{"compound": "SnPbSi₃Ge₅", "space_group": "Cm", "method": "DFT (PBEsol)", "remark": "doubtful: it includes the strain energy of another functional's geometry", "formation energy [eV/atom]": 0.12}
{"compound": "BaTeO3", "space_group": "P21/m", "method": "DFT (PBEsol)", "formation energy [eV/atom]": -2.03}
{"compound": "Al₂GaB₃N₃P₃", "space_group": "P31m", "method": "revPBE", "formation energy [eV/atom]": -0.54}
{"compound": "Pb₃HfZrTiO₉", "space_group": "Cm", "method": "WC", "remark": "doubtful: it includes the strain energy of another functional's geometry", "formation energy [eV/atom]": -2.47}
{"compound": "NbWO₄", "space_group": "P4̄2₁m", "method": "r2SCAN meta-GGA", "remark": "doubtful: it includes the strain energy of another functional's geometry", "formation energy [eV/atom]": -2.43}
{"compound": "pyrite-type SnO2", "space_group": "Pa-3", "method": "DFT (PBEsol)", "formation energy [eV/atom]": -1.44, "expt.": "SnO2 (rutile, P42/mnm): formation enthalpy = -138.8 kcal/mol"}
{"compound": "Pb₂HfTiO₆", "space_group": "P4/mmm", "method": "SevenNet-0+D3(BJ) (machine-learned potential)", "formation energy [eV/atom]": -2.51}
{"compound": "CrP", "space_group": "P63/mmc", "method": "SevenNet-l3i5 (machine-learned potential)", "remark": "doubtful: it relaxed to a cell whose proportions differ from the given one's by over 8%", "formation energy [eV/atom]": -0.51, "expt.": "CrP (Pnma): formation enthalpy = -106.7 kJ/mol (298 K)"}
{"compound": "SnGe₂Si", "space_group": "I2₁2₁2₁", "method": "DFT (PBEsol)", "formation energy [eV/atom]": 0.06}
{"compound": "Hf₂TiCN₂", "space_group": "P3̄m1", "method": "DFT (PBEsol)", "remark": "doubtful: it includes the strain energy of another functional's geometry", "formation energy [eV/atom]": -1.58}
{"compound": "SnCa2ZnHf4O12", "space_group": "Immm", "method": "SevenNet-l3i5 (machine-learned potential)", "formation energy [eV/atom]": -2.96}
{"compound": "Sn₃Se₅S", "space_group": "R3", "method": "r²SCAN+D3(BJ)", "remark": "doubtful: it includes the strain energy of another functional's geometry", "formation energy [eV/atom]": -0.47}
{"compound": "Ge₄STe₃", "space_group": "Pm", "method": "DFT-LDA", "remark": "doubtful: it includes the strain energy of another functional's geometry", "formation energy [eV/atom]": -0.06}
{"compound": "In₃Al₂N₅", "space_group": "Cm", "method": "DFT-LDA", "remark": "doubtful: it includes the strain energy of another functional's geometry", "formation energy [eV/atom]": -0.73}
{"compound": "IrPtAl₃", "space_group": "P3m1", "method": "DFT (PBE)", "formation energy [eV/atom]": -0.90}
{"compound": "Ta2NbC3", "space_group": "Immm", "method": "DFT (PBEsol)", "formation energy [eV/atom]": -0.67}
{"compound": "VCrPt₄", "space_group": "C2/m", "method": "MACE-MPA-0 (machine-learned potential)", "remark": "not the ground state", "formation energy [eV/atom]": -0.38}
{"compound": "Ge₂SnSiO₈", "space_group": "P1̄", "method": "MS2", "remark": "doubtful: it includes the strain energy of another functional's geometry", "formation energy [eV/atom]": -2.03}
{"compound": "MgZnTe2", "space_group": "P3m1", "method": "DFT (PBE)", "formation energy [eV/atom]": -0.65}
{"compound": "InGa₂N₃", "space_group": "Cm", "method": "PET-OMat-S+D3(BJ) (machine-learned potential)", "formation energy [eV/atom]": -0.38}
{"compound": "Al₂GaAs₃", "space_group": "Cc", "method": "DFT (PBEsol)", "formation energy [eV/atom]": -0.39}
{"compound": "Ta₃WN₄", "space_group": "Imm2", "method": "r2SCAN meta-GGA", "formation energy [eV/atom]": -1.06}
{"compound": "CsHgBr3", "space_group": "P63/mmc", "method": "PET-MAD-S 1.6 (machine-learned potential)", "formation energy [eV/atom]": -1.30}
{"compound": "Zr₂PtZn", "space_group": "P4mm", "method": "DFT (PBEsol)", "formation energy [eV/atom]": -0.57}
{"compound": "CaHCl", "space_group": "P6₃/mmc", "method": "PBE+D3(BJ)", "remark": "doubtful: it includes the strain energy of another functional's geometry", "formation energy [eV/atom]": -1.57, "expt.": "CaHCl (P4/nmm): formation enthalpy = -504.2 kJ/mol (at 298 K)"}
{"compound": "WHf₂MoSe₈", "space_group": "Pmm2", "method": "MACE-MPA-0 (machine-learned potential)", "remark": "doubtful: it includes the strain energy of another functional's geometry", "formation energy [eV/atom]": -0.84}
{"compound": "α-Al2O3", "space_group": "R-3c", "method": "r2SCAN meta-GGA", "remark": "doubtful: it includes the strain energy of another functional's geometry", "formation energy [eV/atom]": -3.37, "expt.": "formation enthalpy = -1675.7 kJ/mol, or -3.4735 eV/atom (corundum, single crystal, 298.15 K, combustion calorimetry)"}
{"compound": "TaNbS₄", "space_group": "P2/m", "method": "PET-MAD-S 1.6 (machine-learned potential)", "remark": "doubtful: it includes the strain energy of another functional's geometry", "formation energy [eV/atom]": -1.18}
{"compound": "In2Al3P5", "space_group": "Imm2", "method": "DFT (PBEsol)", "formation energy [eV/atom]": -0.42}
{"compound": "MgZnSiGeO₆", "space_group": "R3", "method": "MACE-MPA-0 (machine-learned potential)", "formation energy [eV/atom]": -2.28}
{"compound": "Au₂AgSn₃", "space_group": "P6̄m2", "method": "LAK", "remark": "doubtful: it includes the strain energy of another functional's geometry", "formation energy [eV/atom]": 0.10}
{"compound": "SrLa₂S₂Se₂", "space_group": "Cc", "method": "SevenNet-0 (machine-learned potential)", "formation energy [eV/atom]": -2.12}